Calculated properties

B20 FeSi by HSE06+D3 -> B_0 181 GPa; vs observed: bulk modulus 172 GPa (B20, powder, X-ray diffraction in multianvil apparatus)
AlTi₃C₂ MAX phase by r2SCAN+D3 -> B_0 175 GPa; vs observed: bulk modulus 165 GPa (295 K)
stibnite Sb2S3 in Pnma by r2SCAN+D3, Reuss's bound, as under hydrostatic pressure -> B_0 25 GPa; vs observed: bulk modulus 27.2 GPa (300 K, synchrotron powder XRD)
barium manganese fluoride (BaMnF₄) in Cmc2₁ by BEEF-vdW, Reuss's bound, as under hydrostatic pressure -> B_0 47 GPa